## Zn2NCl (space group Pna21)
HSE06 hybrid DFT results
computed lowest direct bandgap: 3.61 eV
measured: band gap = 3.21 eV

## Cs2BeSiTe4 (space group C2)
G₀W₀@r²SCAN (with r²SCAN's spin-orbit coupling added) results
computed min. direct gap (G0W0, incl. SOC): 3.12 eV
computed minimum direct gap minus fundamental gap from G0W0 with spin-orbit coupling: 0.12 eV

## Ti2W8Se13S16 (space group P-1), neutral W vacancy defect (Vac_W), W-rich chemical potentials
r²SCAN+rVV10 results
E_form: 6.72 eV

## Mg2Cu (space group P6222)
r2SCAN meta-GGA results
average volume per atom: 17.8 Å³/atom
measured: Mg2Cu (Fddd): volume = 18.22 Å³/atom (diffraction)

## Al3BC3 (space group P-3c1)
r2SCAN meta-GGA results
E_f: -0.22 eV/atom

## Al(TeO3)(OH) (space group P21/m)
r²SCAN+D4 results
bulk modulus K: 54 GPa

## CaMgCd2Te4 (space group I-4)
r2SCAN meta-GGA results
magnetization M: 0.00 μB/atom

## Ba6IrGa2 (space group P-62m)
r2SCAN meta-GGA results
E_f: -0.23 eV/atom

## Ta2Co2GaSb (space group I-42d)
r²SCAN+rVV10, at 300 K with vibrations results
r2SCAN volume at room temperature including vibrational effects: 16.24 Å³/atom

## K3BiS3 (space group P213), (301) surface
r2SCAN meta-GGA results
γ_surf: 0.31 J/m2

## Pd2Au10Sn3 (space group Cm)
r2SCAN meta-GGA results
computed band gap: 0.00 eV

## Nd6O7Se2 (space group P2/m), (101) face
r2SCAN meta-GGA results
γ_surf: 0.66 J/m2

## lanthanum orthotantalate (space group C2/c)
HSE06 hybrid DFT results
computed lowest direct bandgap: 5.87 eV

## CuGe2N3 (space group Cmc21)
r²SCAN+rVV10 results
shear modulus G: 87 GPa
Young's modulus E: 226 GPa

## AgCdBeBS4 (space group I-4), (102) face
r²SCAN+rVV10 results
γ_surf: 0.61 J/m2

## Nb4W2AuHg (space group Pmma)
r2SCAN meta-GGA results
bulk modulus K: 192 GPa

## Cm3NbO7 (space group C2221)
HSE06 hybrid DFT results
computed band gap: 3.62 eV

## Sc3InN4 (space group Pm-3m)
r2SCAN meta-GGA results
magnetization M: 0.00 μB/atom

## Pt2Cu (space group Pnma), (102) face
r²SCAN+rVV10 results
γ_surf: 2.06 J/m2

## hafnium(IV) sulfide (space group R-3m)
HSE06+D3 results
computed band gap: 1.46 eV
measured: HfS2 (1T octahedral layered, P-3m1): band gap = 1.96 eV

## AgCr2Se4 (space group R-3m)
r2SCAN meta-GGA results
magnetization M: 0.74 μB/atom

## Ba2IrO5 (space group Pnma)
r2SCAN meta-GGA results
maximum on-site magnetic moment: 1.02 Bohr magnetons
volume magnetization μ0M: 0.00 T
magnetic energy difference ΔE = E_other − EFM (lowest-energy other order): -61 meV per magnetic atom

## Rb2SrB3CN2 (space group C2), (001) face
r²SCAN+rVV10 results
γ_surf: 0.14 J/m2

## La2TiTe4Se (space group Pnma)
r²SCAN+rVV10 results
E_f: -1.57 eV/atom